- BeCdHgSe3 in P3m1: HSE06 calculated energy band gap 1.2 eV
- trigonal Cd3Zn3S4Se2 in P3m1, -3% (0001) biaxial strain, out-of-plane dimension fixed: PBE average nearest-neighbour interatomic distance 2.410 Å, d_min(Zn–first shell) 2.317 Å, longest Zn bond length in the first coordination shell 2.441 Å
- hexagonal LaCu2 in P6/mmm: r2SCAN (remark: without LO-TO splitting) highest Γ-point phonon frequency 180 cm^-1
- trigonal ordered In0.25Ga0.75Se0.625S0.375 in P3m1, +0.8% uniaxial deformation along [11-20]: HSE06@PBE calculated energy band gap 1.4 eV
- monoclinic HfSnTi2O8 in P2: MACE-MPA-0 (machine-learned potential) average volume per atom 13 Å³ per atom
- monoclinic Ni5Au2 in C2/m: PBE d_min(Ni–first shell) 2.565 Å, longest Ni bond length in the first coordination shell 2.760 Å
- monoclinic CuGaSSe in Cc: PBE average volume per atom 21 Å³ per atom
- trigonal CaMg2Sb2 in P-3m1: r2SCAN density ρ 3.868 g/cm^3, average nearest-neighbour interatomic distance 2.933 Å, length of lattice vector a 4.662 Å, c lattice constant 7.577 Å, average Sb-site bond length (7 nearest neighbors) 3.041 Å; vs expt.: density 3.95 g/cm³ (Al2CaSi2 type, direct density measurement), a = 4.649, c = 7.561 Å (polycrystal, powder X-ray diffraction)
- tetragonal Ca2TiTaO6 in I4/m: PBEsol average volume per atom 12 Å³ per atom
- tetragonal ordered InAs0.5P0.5 in P-4m2, +2% uniaxial deformation along [001]: PET-OMAD-S (machine-learned potential) lowest optical phonon frequency at Γ (imaginary shown as negative) 60.08 cm^-1
- orthorhombic CGeSi4 in Imm2: PBE density of states N(E) averaged over approximately E_F ± 0.2 eV 0.068 states/eV per atom
- trigonal In3Al3N5P in P3m1, (0001) plane strained biaxially by +1.5%: r2SCAN0 calculated minimum direct band gap 0.800 eV
- tetragonal PbSrZr2O6 in P4/mmm, cell parameters taken from BaSrZr2O6: HSE06@PBE calculated energy band gap 4.4 eV
- CsSbP2O8 in P-3, +1.6% uniaxial strain along [0001], other dimensions held: optB88-vdW calculated minimum direct band gap 2.617 eV
- tetragonal ordered RbBr0.8I0.2 in P4/mmm, external pressure of 1.5 GPa: RPBE+D3 calculated minimum direct band gap 4.005 eV
- monoclinic ordered Sn0.5Ge0.5Si2N4 in Pm: PET-OMat-S (machine-learned potential) Hill-averaged shear modulus G_H 78.02 GPa, Young's modulus (Voigt–Reuss–Hill average) 205.6 GPa, ν_H 0.318, H_V (empirical estimate) 11.78 GPa, longitudinal wave velocity of the polycrystalline aggregate 8.408 km/s, S-wave velocity of the polycrystalline material 4.345 km/s
- monoclinic Li4GeCO6 in C2, external pressure of 8 GPa: PBEsol calculated minimum direct band gap 4.572 eV
- monoclinic ordered Ta0.5Nb0.5P in Pc, Pc-type order, 38% pairs of dissimilar atoms: LDA (remark: doubtful: it includes the strain energy of another functional's geometry) energy relative to the C2 ordering 0.308 meV per atom
- tetragonal ordered Ti0.5Zr0.5O2 in P-4m2: PBE heat of formation -3.1 eV atom⁻¹; vs expt.: ZrTiO4 (Pbcn): formation enthalpy -2024.1 kJ/mol (298 K)
- rhombohedral TiCoPd3Si10 in R3m: PET-OMat-S (machine-learned potential) (remark: without LO-TO splitting) highest Γ-point phonon frequency 384 cm^-1
- rhombohedral Hf2Y in R-3m: PBEsol heat of formation 0.1 eV atom⁻¹
- tetragonal perovskite SRO in I4/mcm, (110) plane strained biaxially by +1.5%: r2SCAN length of lattice vector a 5.542 Å, c lattice constant 8.107 Å, density ρ 6.316 g/cm^3, average nearest-neighbour interatomic distance 2.112 Å, d_min(Ru–first shell) 1.970 Å, longest Ru bond length in the first coordination shell 2.027 Å; vs expt.: unstrained SrRuO3 (orthorhombic perovskite, Pnma): density 6518 kg/m³
- LuMn4Al8 in I4/mmm, at 2 GPa: PBEsol length of lattice vector a 8.643 Å, c lattice constant 4.863 Å, density ρ 5.582 g/cm^3, average nearest-neighbour interatomic distance 2.542 Å, d_min(Al–first shell) 2.496 Å, longest Al bond length in the first coordination shell 3.118 Å
- FeCo3PtNi3 in P-4m2, +0.8% uniaxial strain along [001]: EAM (force field) average volume per atom 11 Å³ per atom